DFT results

1. BaYAgSTeSe [Cmc2_1, No. 36]: r2SCAN static εr 16.4
2. Li3YAs2 [C2/m]: N12 volume per atom 16.7 Å³ per atom
3. TiCuAl5 [P4/mmm, No. 123]: r2SCAN ΔEf -0.25 eV atom⁻¹
4. Mg2CdHgZnTe5 [Cm, No. 8]: HISS+SOC theoretical Eg 1.96 eV
5. Y3IrNi2Al3 [P-62m, No. 189]: LDA theoretical Eg 0.00 eV
6. HgAg2SiTe4 [I-42m, No. 121]: PBEsol0 theoretical min. direct gap 1.178 eV
7. HfGe2 [Cmcm, No. 63], (010) in-plane biaxial strain of -3%: optB88-vdW volume per atom 18.0 Å³ per atom [experimental value: unstrained HfGe2 (Cmcm): volume 18.03 Å³/atom (diffraction)]
8. Sc2Li [P2_1/m, No. 11]: r2SCAN average DOS within approximately ±0.4 eV of the Fermi level 1.272 states/eV per atom, highest Γ-point phonon frequency of the simulation cell 342.9 cm^-1